{"formula": "Sn₂S₃Se", "sg": "Pmc2₁", "case": "+1.2% strain applied along the [010] axis", "xc": "PBE+D3(BJ)", "average volume per atom [A^3/atom]": 23.6}
{"formula": "delafossite CuTaN2", "sg": "R-3m", "case": "+2.4% biaxial strain in the (0001) plane", "xc": "LAK", "average volume per atom [A^3/atom]": 13.3, "expt.": "unstrained CuTaN2 (R-3m): volume 12.38 Å³/atom (293 K, diffraction)"}
{"formula": "P", "sg": "Cmce", "xc": "PBE+D3(BJ)", "average volume per atom [A^3/atom]": 17.6, "expt.": "volume 19.03 Å³/atom (293 K, diffraction)"}
{"formula": "auricupride (Cu₃Au)", "xc": "r²SCAN", "average volume per atom [A^3/atom]": 13.2, "expt.": "volume 13.08 Å³/atom (diffraction)"}